Simulation summary

crystal  symmetry  system  method  remark  result  lab value
ZrSnTe4  P-3m1  -  PBE+D3(BJ)  -  lattice constant a 3.999 Å; unit-cell parameter c 12.96 Å  -
D019 MoCo$_3$  -  -  DFT (PBE)  -  lattice constant a 5.103 Å; unit-cell parameter c 4.085 Å  a = 5.125, c = 4.113 Å (quoted from experiment)
MgAu$_2$PbSn$_2$  R3m, rhombohedral  -  DFT (PBEsol)  -  lattice constant a 4.599 Å; unit-cell parameter c 23.84 Å  -
cubic double perovskite Ba$_2$CaOsO$_6$  -  -  DFT (PBEsol)  not the ground state  lattice constant a 8.322 Å  a = 8.319 Å (double perovskite)
Li2PbHfSe4  Pmm2  -  DFT (PBEsol)  -  lattice constant a 3.889 Å; cell length b 5.412 Å; unit-cell parameter c 8.700 Å  -
B2 AlCo  Pm-3m  -  DFT (PBE)  -  lattice constant a 2.852 Å; mass per unit volume 6.151 g/cm^3; average nearest-neighbour interatomic distance 2.470 Å; avg. distance from Co to its 8 NNs 2.470 Å  a = 2.862 Å (CsCl type), density 6.07 g/cm³ (pycnometric)
NaCl-type LaS  -  -  DFT (PBEsol)  -  lattice constant a 5.806 Å  a = 5.854 Å (cubic)
In$_2$GaSb$_3$  Imm2, orthorhombic  -  r2SCAN meta-GGA  -  lattice constant a 4.535 Å; cell length b 13.60 Å; unit-cell parameter c 6.420 Å; mass per unit volume 5.574 g/cm^3; average nearest-neighbour interatomic distance 2.720 Å; minimum distance between any two atoms 2.658 Å  -
δ-AuSn  P6$_3$/mmc, hexagonal  -  DFT-LDA  -  lattice constant a 4.282 Å; unit-cell parameter c 5.534 Å; mass per unit volume 11.93 g/cm^3; average nearest-neighbour interatomic distance 2.800 Å; minimum distance between any two atoms 2.767 Å  a = 4.31, c = 5.5 Å (NiAs type, composition may deviate from nominal), density 11700 kg/m³ (δ)
HfNb$_2$Mo$_3$N$_6$  P$\bar{6}$m2, hexagonal  -  r2SCAN meta-GGA  -  lattice constant a 2.951 Å; unit-cell parameter c 16.69 Å  -
ThCr2Si2-type LaCo2P2  I4/mmm  -  DFT (PBEsol)  -  lattice constant a 3.736 Å; unit-cell parameter c 11.08 Å; mass per unit volume 6.844 g/cm^3; average nearest-neighbour interatomic distance 2.377 Å; minimum distance between any two atoms 2.198 Å  a = 3.815, c = 11.04 Å
NbCrN  P4/nmm  -  DFT (PBEsol)  -  lattice constant a 2.995 Å; unit-cell parameter c 7.269 Å; mass per unit volume 8.093 g/cm^3; average nearest-neighbour interatomic distance 2.045 Å; minimum distance between any two atoms 2.001 Å  a = 3.037, c = 7.391 Å (diffraction)
GeSc2TiO6  R3  -  DFT-LDA  -  lattice constant a 5.242 Å; unit-cell parameter c 14.35 Å; mass per unit volume 4.469 g/cm^3; average nearest-neighbour interatomic distance 1.984 Å; avg. distance from Sc to its 6 NNs 2.107 Å  -
LiBiCl$_6$  R$\bar{3}$, rhombohedral  Zn-on-Li substitution (Zn$_{\mathrm{Li}}$), site fraction 1/4  DFT (PBEsol)  -  lattice constant a 6.290 Å; unit-cell parameter c 17.11 Å; average distance from the dopant site to its 6 nearest neighbors 2.447 Å; atomic volume change ΔΩ/Ω$_0$ -0.459 %  -
Tl$_3$VSe$_4$  I$\bar{4}$3m, cubic  As-on-Se substitution (As$_{\mathrm{Se}}$), 12.5% As doping  DFT (PBEsol)  -  lattice constant a 7.609 Å; mean dopant–nearest-neighbour distance 2.370 Å; atomic volume change ΔΩ/Ω$_0$ -2.867 %  -
famatinite Cu$_3$SbS$_4$  -  -  r2SCAN meta-GGA  -  lattice constant a 5.370 Å; unit-cell parameter c 10.74 Å  a = 5.38 Å (298 K)
Nb$_2$WMoS$_8$  Cm, monoclinic  -  PBE+D3(BJ)  -  lattice constant a 11.87 Å; cell length b 3.232 Å; unit-cell parameter c 11.22 Å; mass per unit volume 5.642 g/cm^3; average nearest-neighbour interatomic distance 2.416 Å; conventional unit cell angle β 99.06 °  -
ordered GaTe$_{0.5}$S$_{0.5}$  P$\bar{6}$m2, hexagonal  -  PBE+D3(BJ)  -  lattice constant a 3.849 Å; unit-cell parameter c 16.00 Å; mass per unit volume 4.838 g/cm^3; average nearest-neighbour interatomic distance 2.472 Å; avg. distance from S to its 3 NNs 2.421 Å  -
ordered Cd$_{0.5}$Hg$_{0.5}$S  P3m1, trigonal  As-on-S substitution (As$_{\mathrm{S}}$) (next to 1 Cd and 3 Hg), site fraction 1/18  DFT (PBE)  -  lattice constant a 4.222 Å; unit-cell parameter c 6.925 Å; average distance from the dopant site to its 4 nearest neighbors 2.595 Å; atomic volume change ΔΩ/Ω$_0$ 0.585 %  -
HfZrN$_2$Cl$_2$  R3m, rhombohedral  -  PBE+D3(BJ)  -  lattice constant a 3.582 Å; unit-cell parameter c 27.55 Å  -
SnSi$_5$C$_3$Ge$_3$  Cm, monoclinic  P-on-Ge substitution (P$_{\mathrm{Ge}}$) (site 2 of 3), 16.7% P doping  r2SCAN meta-GGA  -  lattice constant a 18.90 Å; cell length b 3.529 Å; unit-cell parameter c 6.147 Å; average distance from the dopant site to its 4 nearest neighbors 2.382 Å; atomic volume change ΔΩ/Ω$_0$ -0.751 %  -
ZnInAlO$_4$  R3m, rhombohedral  -  DFT (PBE)  -  lattice constant a 3.292 Å; unit-cell parameter c 25.92 Å; mass per unit volume 5.552 g/cm^3; average nearest-neighbour interatomic distance 1.968 Å; minimum distance between any two atoms 1.895 Å  -
SnSi$_2$  I4$_1$/amd, tetragonal  -  DFT-LDA  -  lattice constant a 4.935 Å; unit-cell parameter c 9.422 Å; mass per unit volume 5.062 g/cm^3; average nearest-neighbour interatomic distance 2.511 Å; minimum distance between any two atoms 2.405 Å  -
ordered Ga$_{0.5}$In$_{0.5}$As  P3m1, trigonal  Cd-on-In substitution (Cd$_{\mathrm{In}}$) (site 1 of 2), site fraction 1/8  DFT-LDA  -  lattice constant a 4.080 Å; unit-cell parameter c 13.62 Å; average distance from the dopant site to its 4 nearest neighbors 2.542 Å; atomic volume change ΔΩ/Ω$_0$ -0.563 %  -
tetragonal WSi$_2$  I4/mmm, tetragonal  Hf-on-W substitution (Hf$_{\mathrm{W}}$), site fraction 1/9  DFT (PBE)  -  lattice constant a 3.244 Å; unit-cell parameter c 7.940 Å; average distance from the dopant site to its 10 nearest neighbors 2.682 Å; atomic volume change ΔΩ/Ω$_0$ 1.841 %  -
ordered Ta$_{0.5}$Nb$_{0.5}$N  Amm2, orthorhombic  -  DFT (PBE)  -  lattice constant a 2.951 Å; cell length b 5.777 Å; unit-cell parameter c 10.23 Å; mass per unit volume 11.49 g/cm^3; average nearest-neighbour interatomic distance 2.232 Å; minimum distance between any two atoms 2.230 Å  -
CdZn5S6  P3m1  Cu substituting for Zn (site 3 of 5), 1 in 15  DFT (PBE)  -  lattice constant a 3.890 Å; unit-cell parameter c 19.23 Å; average distance from the dopant site to its 4 nearest neighbors 2.326 Å; atomic volume change ΔΩ/Ω$_0$ -0.697 %  -
Ge$_2$SiN$_4$  I$\bar{4}$2d, tetragonal  C-on-N substitution (C$_{\mathrm{N}}$), site fraction 1/16  DFT (PBE)  -  lattice constant a 6.811 Å; unit-cell parameter c 6.685 Å; average distance from the dopant site to its 3 nearest neighbors 1.889 Å; atomic volume change ΔΩ/Ω$_0$ 1.097 %  -
zircon-type YAsO$_4$  I4$_1$/amd, tetragonal  -  DFT (PBEsol)  -  lattice constant a 7.082 Å; unit-cell parameter c 6.304 Å  a = 7.039, c = 6.272 Å (chernovite, single crystal)
NbN  -  slab cut parallel to the (11$\bar{2}$0) plane, approximately 7 Å thick  DFT (PBEsol)  -  lattice constant a 2.856 Å; cell length b 5.082 Å; average nearest-neighbour interatomic distance 2.131 Å; thickness between the outermost atoms 5.687 Å  -
WSeS  C2/m, monoclinic  -  r²SCAN+D3(BJ)  -  lattice constant a 26.20 Å; cell length b 3.232 Å; unit-cell parameter c 5.584 Å  -
marcasite-type CuSe$_2$  -  In-on-Cu substitution (In$_{\mathrm{Cu}}$), site fraction 1/8  DFT (PBEsol)  -  lattice constant a 5.024 Å; cell length b 6.188 Å; unit-cell parameter c 3.780 Å; average distance from the dopant site to its 6 nearest neighbors 2.749 Å; atomic volume change ΔΩ/Ω$_0$ 3.796 %  -